| crystal | space group | case | expt. | theory | remark | result |
|---|---|---|---|---|---|---|
| Si2H8N2 | P21/c | - | - | rVV10 | - | calculated minimum direct band gap 2.668 eV |
| Cd3Sn2S3Te2 | R3m | - | - | PET-OMAD-S (machine-learned potential) | without LO-TO splitting | top zone-centre optical mode 226 cm⁻¹ |
| Ba4Bi2S | I4/mmm | at 4.5 GPa | - | PBEsol | - | V/N 38.3 A^3/atom |
| Ba4Zr3S10 | I4/mmm | ε_[110] = -1.5%, uniaxial | - | PBE0 | - | calculated band gap 1.85 eV |
| Y2As | P4/nmm | - | - | PBEsol | - | mean density of states in a window of roughly ±0.2 eV centred on EF 0.735 states/eV per atom; Voigt–Reuss–Hill shear modulus 48.89 GPa; polycrystalline Young's modulus (Hill) 120.2 GPa; elastic tensor component C11 125.2 GPa; elastic tensor component C12 46.99 GPa; elastic tensor component C13 36.65 GPa |
| α-B6O | - | - | - | r2SCAN | - | calculated band gap 2.13 eV |
| W2Ir4CuNi | P4/nmm | - | - | MGGAC | - | mean density of states in a window of roughly ±0.4 eV centred on EF 0.597 states/eV per atom |
| MgErCu2 | Fm-3m | - | - | PBEsol | not the ground state; doubtful | formation enthalpy -0.10 eV per atom |
| Rb3ErV2O8 | P-3m1 | same cell size and shape as K3ErV2O8 | - | PBEsol | - | net magnetization 0.21 μ_B/atom |
| SrCdS2O8 | R-3 | on the lattice of SrMgS2O8 | - | r2SCAN | - | elastic tensor component C33 108.5 GPa; elastic tensor component C44 53.64 GPa; polycrystalline Poisson's ratio ν (Hill average) 0.316; longitudinal wave velocity of the polycrystalline aggregate 5.677 km/s; transverse wave speed cT in a polycrystalline solid 2.943 km/s; elastic-constant Debye temperature TD 432.2 K |
| MgHfPt4Ga2 | Amm2 | - | - | PBEsol | - | V/N 16.1 A^3/atom |
| Mg2Nb2O7 | C2/m | - | - | PBEsol | - | formation enthalpy -2.76 eV per atom |
| LaLu5IrSe2 | Amm2 | - | - | PBEsol | - | elastic-constant Debye temperature TD 202.6 K |
| FePdP | P4/nmm | - | - | PBEsol | doubtful: two programs disagree under PBEsol | refractive index at 589 nm 3.444; Im(ñ) at 589 nm 2.965 |
| Ti3Ag2 | I4/mmm | - | - | r2SCAN | - | calculated band gap 0.00 eV |
| Ag2GeTe3 | Cmc21 | -1.5% equibiaxial strain in (100) | - | SCAN0 | - | calculated minimum direct band gap 1.446 eV |
| AgI3 | R-3m | at a pressure of 1.5 GPa | - | MS0 | - | V/N 37.0 A^3/atom |
| TiSn2S4Se2 | C2/m | - | - | r²SCAN+rVV10 | - | volumetric mass density 4.561 g/cc; average nearest-neighbour interatomic distance 2.535 angstrom; lattice constant a 19.14 angstrom; b-axis lattice constant 3.629 angstrom; c 5.993 angstrom; angle between the a and c axes of the conventional cell 91.68 deg |
| VZr3Se5Te3 | P3m1 | - | - | rVV10 | - | mean density of states in a window of roughly ±0.4 eV centred on EF 0.436 states/eV per atom; spin polarization around the Fermi energy 42.25 %; maximum atom-resolved spin moment 1.472 Bohr magnetons |
| NpP | P63/mmc | - | - | PBEsol | - | minimum optical phonon frequency ω_min at the Γ point (imaginary modes negative) 84.39 cm⁻¹ |
| CsZnP | P-6m2 | - | - | mTASK | doubtful | hole effective mass (harmonic mean over directions) 0.260 mₑ |
| LaPdPtGe2 | C2 | - | - | r²SCAN+SOC | doubtful: it includes the strain energy of another functional's geometry | energy relative to the ordered I-4m2 structure -1.441 meV per atom |
| Y2CoNi4Ge3 | P-4m2 | - | - | PBEsol | - | V/N 15.1 A^3/atom |
| LaPd3B | Pm-3m | same cell size and shape as YbPd3B | - | LDA+U | - | mean density of states in a window of roughly ±0.2 eV centred on EF 0.875 states/eV per atom |
| HfCoSn | P-62m | - | - | PBEsol | - | V/N 16.7 A^3/atom |
| ordered SnS1.2Te0.8 | P3m1 | -1.6% equibiaxial strain in (0001) | - | r²SCAN+D3(BJ) | - | calculated band gap 0.00 eV |
| ZnSiPAs | Cc | - | - | r2SCAN | - | transverse wave speed cT in a polycrystalline solid 3.642 km/s; elastic-constant Debye temperature TD 442.0 K |
| V3Mo3Si2 | R32 | [1-100]–[0001] shear strain: +3.6% | - | PBEsol | - | mean density of states in a window of roughly ±0.2 eV centred on EF 0.406 states/eV per atom; strain energy Es 7.790 meV per atom; shear stress component 5.219 GPa |
| Ag7Ga2 | P-3m1 | - | - | PBEsol | - | V/N 16.5 A^3/atom |
| MoIr | Pm-3m | - | MoIr (Pmma): volume 14.64 Å³/atom (diffraction) | PBEsol | - | V/N 15.1 A^3/atom |
| Ta4V5 | P-3m1 | - | - | r2SCAN | - | formation enthalpy 0.04 eV per atom |
| Ti3Nb3Ir2 | Pmm2 | - | - | PBEsol | - | minimum optical phonon frequency ω_min at the Γ point (imaginary modes negative) 118.5 cm⁻¹ |